rhombohedral manganese (No. 166), +2% biaxial strain in the (0001) plane
functional: PET-OMAD-S (machine-learned potential)
volume per atom: 11 Å3/atom
experiment: unstrained Mn (I-43m): volume = 12.21 Å³/atom (298 K, diffraction)

Tl2Ga2Se3Te (R3m), +1.6% biaxial strain in the (0001) plane
functional: r2SCAN+D3(BJ)
volume per atom: 30 Å3/atom